First-principles data

- Bi2Sr2MgCu2O8 [I4/mmm], P = 3 GPa: PBE+D3(BJ) (remark: doubtful) density of states N(E) averaged over approximately EF ± 0.4 eV 0.163 states/eV per atom
- WMo2VTe8 [Pm], -1% biaxial strain in the (001) plane: PBE density of states N(E) averaged over approximately EF ± 0.4 eV 0.358 states/eV per atom
- In2Ga2AlAs5 [Imm2]: LDA theoretical energy band gap 0.20 eV
- TaW3GeSi7 [Cm]: r2SCAN (remark: doubtful: the average over energy may be far from the value at the Fermi level itself, and can even change the other way) density of states N(E) averaged over approximately EF ± 0.4 eV 0.196 states/eV per atom
- lead hafnium oxide [Amm2]: WC theoretical energy band gap 2.52 eV [experimental value: PbHfO3 (perovskite, Pbam): band gap 3.4 eV (optical measurement)]
- titanite-type MnSi2O5, alternating spin-up and spin-down (001) planes: PBEsol theoretical smallest valence-to-conduction band gap at the same k-point 2.445 eV
- Ga3Al3N5As [Cm], under biaxial strain of +2% in the (010) plane, other dimensions fixed: PET-OMat-S (machine-learned potential) strain energy per atom 10.25 meV atom⁻¹, average in-plane normal stress (+ tensile, − compressive) 6.218 GPa
- Ba2TiNbO6 [P4/mmm]: PBE E_f -2.97 eV/atom
- GeSiN2O [P21], +2% strain along [010], no Poisson relaxation: PBEsol (remark: doubtful) maximum first-shell bond length around oxygen 1.780 Å
- Al2PAs [R3m]: PBE+D3 B0 77 GPa
- potassium aluminum tetrafluoride [I-4m2]: PET-OMAD-S (machine-learned potential) atomic volume 15.5 Å³/atom [experimental value: KAlF4 (P4/mbm): volume 13.04 Å³/atom (diffraction)]
- double perovskite MgBa2TeO6: PBE atomic volume 13.8 Å³/atom
- spinel cadmium aluminum sulfide [Fd-3m]: PBEsol theoretical smallest valence-to-conduction band gap at the same k-point 2.364 eV [experimental value: CdAl2S4 (tetragonal, I-4): band gap 4.2 eV (approximate)]
- Hf6CoBi2 [P-62m], -1.5% biaxial strain in the (0001) plane: PBE strain perpendicular to the (0001) plane 1.455 %
- ferroelectric orthorhombic zirconium oxide, (001) biaxial strain, ε = -3%: HSE06@PBE theoretical energy band gap 5.82 eV [experimental value: unstrained ZrO2 (phase not stated): band gap 5.68 eV]
- WSSe, two-dimensional crystal, under an in-plane biaxial strain of -2.4%: PBEsol (remark: without LO-TO splitting) maximum zone-center phonon frequency (no LO-TO splitting) 428 cm^-1
- PrOs4P12 [Im-3]: PBEsol density of states N(E) averaged over approximately EF ± 0.4 eV 0.606 states/eV per atom, spin polarization near EF 58.54 %, max. atomic spin moment ms 1.748 μ_B
- InGaSc2N4 [R3m]: PBE D_calc 4.799 g cm⁻³, mean NN distance 2.065 Å, a-axis length 3.436 Å, c-axis lattice parameter 33.55 Å, ⟨dNN⟩ (Sc site, 4-fold coordination) 2.107 Å
- Al3B5N8 [Pmm2]: PBE theoretical smallest valence-to-conduction band gap at the same k-point 3.038 eV
- Co3Pd5Ni2 [P3m1]: SevenNet-l3i5 (machine-learned potential) minimum optical phonon frequency ω_min at the Γ point (imaginary modes negative) 32.79 cm^-1
- LuYO3 [P3m1]: PBE (remark: doubtful) theoretical energy band gap 4.26 eV
- lanthanum vanadium trioxide [Pm-3m], cell parameters taken from NdVO3: PBEsol density of states N(E) averaged over approximately EF ± 0.2 eV 0.523 states/eV per atom
- tetragonal bismuthyl iodide [P4/nmm]: PBE+D3(BJ) me* 0.28 m_0
- silicon dioxide [P6222], uniaxial strain ∥ [1-100]: -3.6%: Vashishta (force field) atomic volume 13.1 Å³/atom [experimental value: unstrained SiO2 (P6222): volume 13.23 Å³/atom (diffraction)]
- Cd3Zn5S8 [P3m1]: PBEsol E_f -0.71 eV/atom
- hafnium zirconate [P-4m2], (001) biaxial strain, ε = +1.5%: PBEsol minimum optical phonon frequency ω_min at the Γ point (imaginary modes negative) 53.79 cm^-1, mean electronic dielectric constant ε∞ 5.386
- Ge3Si3N8 [R3], (0001) biaxial strain, ε = -3.6%: PET-OMAD-S (machine-learned potential) strain energy per atom 42.25 meV atom⁻¹, average in-plane normal stress (+ tensile, − compressive) -18.65 GPa
- Sb2SeTe2, two-dimensional crystal: HSE06 electron affinity (EA) 4.36 eV
- HfZr4CN4 [Imm2]: optB88-vdW density of states N(E) averaged over approximately EF ± 0.2 eV 0.309 states/eV per atom
- Fe4Co3Ni [P4/mmm]: PBEsol atomic volume 11.0 Å³/atom
- FeCoNi [P3m1], (0001) biaxial strain, ε = +1.5%: r2SCAN theoretical energy band gap 0.00 eV
- MnGeO4 [Cmmm], cell parameters taken from MnSnO4: r2SCAN max. atomic spin moment ms 2.907 μ_B